DFT results

[r²SCAN+U] Sr3Fe2GeO9 (space group P-3m1): cell volume per atom = 11.3 A^3/atom
[r2SCAN] Ca10Ge6F (space group I-42m): cell volume per atom = 25.5 A^3/atom
[r2SCAN] Ti2RhGa (space group F-43m): cell volume per atom = 15.0 A^3/atom
[r2SCAN] Rb2In3 (space group I4/mmm): cell volume per atom = 38.1 A^3/atom
[r2SCAN] Ce8CoS17 (space group C2/m): cell volume per atom = 22.3 A^3/atom
[r2SCAN] Zr3NiIrCuAl3 (space group P-6): cell volume per atom = 16.6 A^3/atom
[r²SCAN+rVV10] K3NaSe4 (space group Immm): cell volume per atom = 32.1 A^3/atom
[r2SCAN] Y2Mg3Ni2 (space group Cmmm): cell volume per atom = 21.5 A^3/atom
[r2SCAN] La2Fe2P2N (space group C2/m): cell volume per atom = 17.5 A^3/atom
[r2SCAN] ZrPdCu4 (space group F-43m): cell volume per atom = 13.5 A^3/atom
[r2SCAN] La8IrPt2C (space group P2/m): cell volume per atom = 32.5 A^3/atom
[r²SCAN+U] MgV2O2F6 (space group C2): cell volume per atom = 12.7 A^3/atom
[r²SCAN+rVV10] Cs3Cu2I5 (space group Pnma): cell volume per atom = 41.3 A^3/atom [measured: volume 42.57 Å³/atom (diffraction)]
[r²SCAN+rVV10] CsGeAt3 (space group R3m): cell volume per atom = 45.2 A^3/atom
[r²SCAN+rVV10] SrErInBr6 (space group P-31c): cell volume per atom = 36.5 A^3/atom
[r2SCAN] Ba2SrPt2 (space group P4/mbm): cell volume per atom = 31.9 A^3/atom
[r2SCAN] CrMnIr2 (space group Pmm2): cell volume per atom = 13.7 A^3/atom
[r2SCAN] Sc4Ru3Ir (space group I4/mmm): cell volume per atom = 16.3 A^3/atom
[r2SCAN] CoAs2 (space group Pbca): cell volume per atom = 15.2 A^3/atom [measured: CoAs2 (P21/c): volume 15.42 Å³/atom (diffraction)]
[r²SCAN+rVV10] TlLaBr (space group P-3m1): cell volume per atom = 33.1 A^3/atom
[r²SCAN+U] orthorhombic perovskite DyCoO3: cell volume per atom = 10.2 A^3/atom [measured: volume 10.35 Å³/atom (diffraction)]
[r2SCAN] Y4NiCu3 (space group Pmm2): cell volume per atom = 21.1 A^3/atom
[r²SCAN+rVV10] C7H9AuN4S2 (space group P-1): cell volume per atom = 11.8 A^3/atom [measured: volume 12.32 Å³/atom (100 K, diffraction)]
[r2SCAN] MgAgIn2 (space group I4/mmm): cell volume per atom = 21.6 A^3/atom